According to revPBE, PbVSe3 (lead vanadium selenide) (space group Pm-3m, #221) (remark: not the ground state; doubtful) has a net magnetic moment μ of 0.3 μB per atom. According to PET-OMat-S (machine-learned potential), Al8C3Si3 (space group Cm, #8) (remark: without LO-TO splitting) has a maximum zone-center phonon frequency (no LO-TO splitting) of 761 1/cm. According to HSE06, BSb (space group F-43m) has a calculated Eg (direct) of 3.530 eV. According to MEAM (force field), MnFeNi6 intermetallic (space group P4/mmm, #123) (biaxial ε∥ = -2.4%, (001) plane) has a mean atomic volume of 11 Å³/atom. According to Tersoff (force field), R8 Ge (biaxial ε∥ = +1.6%, (0001) plane) has a strain energy of 2.205 meV/atom and a direction-averaged in-plane stress σip (positive for tension) of 6.425 GPa. At the PW91 level, sphalerite-type CdTe shows a mean atomic volume of 36 Å³/atom. When it is measured, the volume is 34.01 Å³/atom (diffraction). At the SCAN level, a sheet of SnBiInSe4 shows a calculated E_gap of 0.9 eV. At the PBEsol level, cubic perovskite SrNbO3 (space group Pm-3m, #221) shows a ρ_calc of 5.846 g/cm3, an average nearest-neighbor distance of 2.176 angstrom, an a of 4.019 angstrom and an average nearest-neighbor distance at the 6-coordinate Nb site of 2.009 angstrom. In experiments on SrNbO3 (Pm-3m), a = 4.023 Å (cubic perovskite). According to PBE, Li2TaNbO6 (lithium tantalum niobium oxide) (space group R-3, #148) has a calculated E_gap of 2.8 eV. According to PET-OMat-S (machine-learned potential), ZnCuSi2 (zinc copper silicide) (space group Pmn21, #31) has a frequency of the lowest Γ-point optical mode (negative values denote imaginary frequencies) of 51.89 1/cm. At the PBEsol level, NaCrO2 (sodium chromium oxide) (space group C2/m, #12) (using the NaVO2 cell parameters) shows a largest on-site spin moment of 2.675 μ_B. At the r2SCAN level, HfTaC2 (hafnium tantalum carbide) (space group P4/mmm, #123) shows a mean atomic volume of 12 Å³/atom. At the PBEsol level, RbAlPBr (space group Cc, #9) (biaxial ε∥ = +0.5%, (100) plane) (remark: doubtful) shows a hole conductivity effective mass (directional harmonic mean) of 2.080 m_0. At the PBE level, a sheet of WSe2 shows an E_vac − E_VBM of 5.1 eV. At the PBEsol level, Ge7C (space group P3m1, #156) shows a formation energy per atom of 0.3 eV/atom. According to PBE, BiScO3 (bismuth scandium oxide) (space group Pm-3m, #221) (external pressure of 5 GPa) (remark: doubtful) has a direction-averaged optical dielectric constant of 10.42 and a long-wavelength refractive index n∞ averaged over polarisation directions of 3.228.